Simulation summary

With r2SCAN meta-GGA, we obtain for Hf4CoP [P4/mcc] (on the lattice of Nb4CoP) a ⟨dNN⟩ of 2.555 Å and an average Hf-site bond length (15 nearest neighbors) of 2.988 Å.
With DFT (PBEsol), we obtain for CoCd2 [Fddd] a calculated band gap of 0.00 eV.
Calculations on Cu5Al4 [I4/mmm] with EAM (force field) yield a GH of 64.94 GPa, a Young's modulus (Voigt–Reuss–Hill average) of 172.6 GPa, an elastic constant C11 of 300.4 GPa, an elastic constant C12 of 71.87 GPa, an elastic constant C13 of 145.0 GPa and an elastic constant C33 of 196.2 GPa.
With vdW-DF-cx, we obtain for LaCuO3 [Pm-3m] a D(E) averaged from about 0.2 eV below to about 0.2 eV above EF of 0.228 states/eV per atom.
Experiment gives TaV2 (Fd-3m) a volume of 15.29 Å³/atom (diffraction). Calculations on C15 TaV2 [Fd-3m] with DFT (PBEsol) yield an atomic volume of 14.6 Å³/atom.
With DFT (PBEsol), we obtain for FePd6Sb [P4/mmm] (-1.5% biaxial strain in the (001) plane) an atomic volume of 14.8 Å³/atom.
Calculations on chalcopyrite MgSiAs2 [I-42d] (-1.5% biaxial strain in the (100) plane) with HSE06 hybrid DFT yield an atomic volume of 22.9 Å³/atom.
With PET-OMat-S (machine-learned potential), we obtain for Ti3Zn5 [Pmmm] (remark: without LO-TO splitting) a maximum zone-center phonon frequency (no LO-TO splitting) of 262 cm-1.
With r2SCAN meta-GGA, we obtain for Al9Tl3N2 [P-3m1] a D(E) averaged from about 0.4 eV below to about 0.4 eV above EF of 0.331 states/eV per atom.
With PBEsol+DMFT, we obtain for Li4Co3IrTe8 [R-3m] a largest persistent d-electron local moment in the paramagnet of 0.135 μB, a highest instantaneous on-site magnetic moment of the d electrons of 1.319 μB and a quasiparticle mass enhancement of 1.137.
With MACE-MPA-0 (machine-learned potential), we obtain for Ti3Pd4Si4 [Immm] (remark: without LO-TO splitting) a maximum zone-center phonon frequency (no LO-TO splitting) of 434 cm-1.
Calculations on GdPdBi [P42/mmc] with SCAN+rVV10 yield a D(E) averaged from about 0.4 eV below to about 0.4 eV above EF of 0.627 states/eV per atom, an electron spin polarization in an energy window around EF of 16.80 % and a largest on-site spin moment of 7.046 μB.